Compound  Symmetry  Case  Method  Remark  Result  measured
wurtzite boron nitride  -  +1.5% biaxial strain parallel to (0001)  non-SCC DFTB (tight binding)  -  mean atomic volume 6.6 Å3/atom  unstrained BN (F-43m): volume = 5.91 Å³/atom (diffraction)
AgGaSeTe  P-6m2  -  PBE+D3(BJ)  -  ρ 6.182 g cm⁻³; average nearest-neighbour interatomic distance 2.611 Å; cell length a 3.709 Å; c 17.32 Å; average of the 4 shortest interatomic distances from the Ag site 2.771 Å  -
ordered In₀.₅Ga₀.₅P  #156  -  HSE06@PBE  -  computed band gap E_g 1.18 eV  In0.5Ga0.5P (phase not stated): band gap = 1.83 eV (p-type)
Li₇TaO₆  #146  +1.5% [11̄00] uniaxial strain, lateral dimensions fixed  PET-OMat-S (machine-learned potential)  -  E(ε) − E(0) 1.039 meV per atom; uniaxial tensile stress (negative in compression) 2.304 GPa  -
tetragonal silver niobium oxide  -  +2% (001) biaxial strain, out-of-plane dimension fixed  DFT (PBEsol)  -  E(ε) − E(0) 10.68 meV per atom; average in-plane stress (tensile positive) 7.376 GPa  -
HfSnTe₄  -  2D sheet  DFT (r2SCAN)  doubtful  average DOS within approximately ±0.2 eV of the Fermi level 0.252 states/eV per atom  -
Mn₂NiGaN  #123  -  DFT (PBEsol)  -  mean atomic volume 10.5 Å3/atom  -
indium(III) fluoride (InF₃)  #167  -  DFT (PBEsol)  -  single-crystal elastic constant C44 35.45 GPa; ν (Hill average) 0.084; polycrystalline longitudinal sound velocity 3.056 km s⁻¹; transverse sound velocity v_t of the polycrystalline aggregate 2.059 km s⁻¹; Debye temperature from elastic wave velocities 271.8 K  -
SnReS3Se  P3m1  -1.2% uniaxial strain along [0001]  PBE+D3(BJ)  -  average DOS within approximately ±0.2 eV of the Fermi level 0.478 states/eV per atom; E(ε) − E(0) 0.574 meV per atom; uniaxial tensile stress (negative in compression) -0.548 GPa  -
SiSe2  Ibam  on the lattice of SiS2  PBE+D3(BJ)  without LO-TO splitting  highest-frequency Γ mode without LO–TO splitting 512 cm-1  unstrained SiSe2 (bulk chain structure of edge-sharing tetrahedra, Ibam): highest zone-centre phonon = 515 cm⁻¹ (Raman)
vacancy-ordered double perovskite cesium hexachlorostannate(IV)  -  -1.2% biaxial strain parallel to (001)  DFT (PBEsol)  -  mean atomic volume 30.5 Å3/atom  unstrained Cs2SnCl6 (Fm-3m): volume = 30.78 Å³/atom (diffraction)
Co₅AgNi₄  #156  -  r2SCAN+rVV10  -  net spin moment 1.20 μB/atom  -
ScInAlN₃  #156  shear strain of +5.4% between the [11̄00] and [0001] directions  DFT (PBE)  -  average nearest-neighbour interatomic distance 2.141 Å; distance from indium to the closest atom in its first coordination shell 2.217 Å; maximum distance from In to its first-shell neighbors 2.385 Å  -
tin(IV) nitride (Sn₃N₄)  #220  -  PBE+rVV10L  doubtful: the gap is so narrow that the bands may be inverted  electron effective mass 0.12 mₑ  -
FeWSn₂  #4  +1.6% biaxial strain parallel to (010)  DFT (PBE)  -  maximum distance from W to its first-shell neighbors 3.085 Å; out-of-plane strain normal to (010) -1.239 %  -
SnGeSi  #156  -  DFT (PBEsol)  -  mean atomic volume 25.5 Å3/atom  -
MgGe₂TeO₆  #225  -  DFT (r2SCAN)  -  lowest zone-center optical phonon frequency (negative if imaginary) -247.8 cm-1  -
ordered W₀.₇₅Mo₀.₂₅O₃  #107  uniaxial strain ∥ [110]: -0.8%  DFT (r2SCAN)  -  mean atomic volume 14.0 Å3/atom  -
NiRhCo₂  #156  -  SevenNet-l3i5 (machine-learned potential)  -  lowest zone-center optical phonon frequency (negative if imaginary) 83.05 cm-1  -
NaBiTiSnO₆  #146  uniaxial strain ∥ [112̄0]: -1%  PET-OMat-S (machine-learned potential)  -  mean atomic volume 12.6 Å3/atom  -
titania (TiO₂)  #227  -  hybrid DFT (HSE06)  -  computed band gap E_g 4.95 eV  TiO2 (TiO2(B)): band gap = 3.0 eV (n-type)
PbMgSSe  #25  -  DFT (PBEsol)  -  electron effective mass 0.43 mₑ  -
NbSiC2  P3m1  -1.6% biaxial strain in the (0001) plane  DFT (LDA)  -  computed band gap E_g 0.00 eV  -
Heusler MnCo₂Ge  -  -  DFT (r2SCAN)  -  compression modulus 215 GPa  -
Ba2TiSnO6  P4/mmm  +1.5% uniaxial strain along [110]  LAK  -  computed band gap E_g 2.29 eV  -
CuZnO₂  #8  -  DFT (PBE)  -  ρ 5.514 g cm⁻³; average nearest-neighbour interatomic distance 1.973 Å; cell length a 11.94 Å; length of lattice vector b 3.226 Å; c 5.647 Å; angle β between the conventional lattice vectors a and c 117.0 degrees  -
CaCrF₄  #140  ferromagnetic  hybrid DFT (HSE06)  -  computed band gap E_g 4.40 eV  -
pyrite copper disulphide  -  starting from the Pbca phase  SevenNet-l3i5 (machine-learned potential)  doubtful: it includes the strain energy of another functional's geometry  formation energy from the elements -0.10 eV per atom  -
MnPtSb  P42/mmc  -  rev-vdW-DF2  -  net spin moment 1.45 μB/atom  MnPtSb (C1b, F-43m): saturation moment per atom = 1.38 μB (0 K, slowly cooled from 850 C, ordered)
ordered Ga₀.₈₇₅Al₀.₁₂₅N  #8  -  DFT (r2SCAN)  -  directionally averaged hole effective mass (harmonic mean) 0.481 mₑ  -
antimonselite (antimony(III) selenide)  -  +1% biaxial strain parallel to (100)  MACE-MPA-0+D3(BJ) (machine-learned potential)  -  mean atomic volume 27.7 Å3/atom  unstrained Sb2Se3 (Pnma): volume = 27.09 Å³/atom (diffraction)
LiSiNO  Pca21  -  PBE+D3(BJ)  -  mean atomic volume 9.8 Å3/atom  -